First-principles data

r2SCAN gives Si<sub>6</sub>C<sub>5</sub>Ge (space group P-4m2) a density of states within about 0.4 eV of the Fermi level of 0.114 states/eV per atom. r²SCAN+SOC predicts that a neutral Au antisite on the Sn site (Au<sub>Sn</sub>) (8-fold site) in Ca<sub>3</sub>Au<sub>8</sub>Sn<sub>3</sub> (space group P-1) (28-atom cell) has a density of states within about 0.4 eV of the Fermi level of 0.369 states/eV per atom. r2SCAN gives a substitutional Ti impurity at the Ta site (Ti<sub>Ta</sub>) in Ta<sub>2</sub>Nb<sub>2</sub>CrC<sub>5</sub> (space group R-3m) (1 in 8) a density of states within about 0.4 eV of the Fermi level of 0.289 states/eV per atom, a spin polarisation near the Fermi level of 1.71 %, a net spin moment of the cell of 8.985 μB and a largest spin moment on one atom of 2.268 μB. PBEsol predicts that a neutral Ti-on-Ta antisite (site 1 of 2) in Ti4Ta3NbC8 (space group P-1) (32-atom cell) has a density of states within about 0.4 eV of the Fermi level of 0.290 states/eV per atom. r²SCAN-L gives a substitutional Hf impurity at the Sc site (Hf<sub>Sc</sub>) (next to 2 In and 10 Sc) in Sc<sub>7</sub>In (space group Fm-3m) (1 in 28) (remark: doubtful: the average over energy may be far from the value at the Fermi level itself, and can even change the other way) a density of states within about 0.4 eV of the Fermi level of 1.508 states/eV per atom. HSE12s gives a neutral Zn antisite on the As site (Zn<sub>As</sub>) (5-fold site) in Ba<sub>2</sub>Pd<sub>4</sub>ZnAs<sub>3</sub> (space group P-4m2) (30-atom cell) a density of states within about 0.4 eV of the Fermi level of 0.350 states/eV per atom. HISS gives Y<sub>4</sub>AuAl<sub>3</sub> (space group P4/mmm) a density of states within about 0.4 eV of the Fermi level of 0.408 states/eV per atom. PBEsol gives a substitutional Al impurity at the Ge site (Al<sub>Ge</sub>) (site 3 of 3) in Sr<sub>2</sub>PtCu<sub>3</sub>Ge<sub>4</sub> (space group C222) (1 in 12) a density of states within about 0.4 eV of the Fermi level of 0.435 states/eV per atom. HSE06 predicts that a substitutional P impurity at the N site (P<sub>N</sub>) (site 1 of 2) in Sc<sub>2</sub>Hf<sub>3</sub>NbN<sub>6</sub> (space group C2/m) (1 in 18) has a density of states within about 0.4 eV of the Fermi level of 0.212 states/eV per atom. PBEsol predicts that a neutral Ti vacancy (8-fold site) in Ti7Nb3Ga3Sb3 (space group P-62m) (32-atom cell) has a density of states within about 0.4 eV of the Fermi level of 0.901 states/eV per atom. HSE06 gives Cr2GaN (space group P63/mmc) a density of states within about 0.4 eV of the Fermi level of 0.301 states/eV per atom, a spin polarisation near the Fermi level of 34.29 % and a largest spin moment on one atom of 2.273 μB. In the lab, it shows an ordered moment of 1.56 μB (for Cr, 6 K, neutron powder diffraction). WC predicts that Nb<sub>2</sub>TiGe<sub>2</sub> (space group P4/mbm) has a density of states within about 0.4 eV of the Fermi level of 0.435 states/eV per atom. r²SCAN+D3(BJ) gives a neutral Nb vacancy in Ti2NbZn (space group P4/mmm) (32-atom cell) a density of states within about 0.4 eV of the Fermi level of 1.027 states/eV per atom. r2SCAN gives a neutral vanadium antisite on the Hf site in Ba<sub>3</sub>Hf<sub>2</sub>VO<sub>9</sub> (space group P-3m1) (30-atom cell) (remark: doubtful: the run may have ended in a false, metastable or unconverged electronic or spin state) a density of states within about 0.4 eV of the Fermi level of 0.219 states/eV per atom, a spin polarisation near the Fermi level of 99.86 % and a largest spin moment on one atom of 1.044 μB. TM gives L12 Pd<sub>3</sub>Fe a density of states within about 0.4 eV of the Fermi level of 0.897 states/eV per atom, a spin polarisation near the Fermi level of -49.12 % and a largest spin moment on one atom of 3.303 μB. As measured, Pd3Fe (Pm-3m) has an ordered moment of 2.73 μB (AuCu3 type, for Fe, literature value, atomic order possibly incomplete). PBEsol gives Nb2Ir6AlSi3 (space group I4mm) a density of states within about 0.4 eV of the Fermi level of 0.455 states/eV per atom. SOGGA gives a substitutional Cl impurity at the Se site (Cl<sub>Se</sub>) (next to 2 Sc and 4 Y) in YScSe<sub>2</sub> (space group P4/mmm) (1 in 16) a density of states within about 0.4 eV of the Fermi level of 0.594 states/eV per atom. HISS predicts that a substitutional Ge impurity at the P site (Ge<sub>P</sub>) in AgCuPS<sub>4</sub> (space group I-4) (1 in 5) has a density of states within about 0.4 eV of the Fermi level of 0.487 states/eV per atom. r2SCAN predicts that Sn substituting for Zn (5-fold site) in CaZn2Al2 (space group P4/nmm) (5% Sn) has a density of states within about 0.4 eV of the Fermi level of 0.312 states/eV per atom. r2SCAN predicts that ScTi<sub>3</sub>Co<sub>16</sub>Au<sub>4</sub> (space group P-43m) (remark: doubtful) has a density of states within about 0.4 eV of the Fermi level of 0.920 states/eV per atom, a spin polarisation near the Fermi level of -53.70 %, a largest spin moment on one atom of 1.774 μB and an energy of mixing from TiCo4Au and ScCo4Au in the F-43m structure of -2.341 meV/atom. r2SCAN predicts that Rb<sub>2</sub>VCl<sub>4</sub>Br<sub>2</sub> (space group I4/mmm) (remark: doubtful: the run may have ended in a false, metastable or unconverged electronic or spin state) has a density of states within about 0.4 eV of the Fermi level of 0.327 states/eV per atom, a spin polarisation near the Fermi level of 98.35 % and a largest spin moment on one atom of 1.077 μB. HSE06 predicts that Ba<sub>5</sub>Cd<sub>6</sub> (space group P-6m2) has a density of states within about 0.4 eV of the Fermi level of 0.777 states/eV per atom. PBEsol gives a neutral missing vanadium atom (Va<sub>V</sub>) in VRuCoNi (space group Pmmm) (32-atom cell) a density of states within about 0.4 eV of the Fermi level of 1.115 states/eV per atom, a spin polarisation near the Fermi level of -4.62 %, a net spin moment of the cell of 6.46 μB and a largest spin moment on one atom of 0.665 μB. PBEsol predicts that a neutral missing Al atom (v<sub>Al</sub>) (site 4 of 4) in YZr<sub>3</sub>Al<sub>8</sub> (space group R3m) (36-atom cell) has a density of states within about 0.4 eV of the Fermi level of 0.533 states/eV per atom.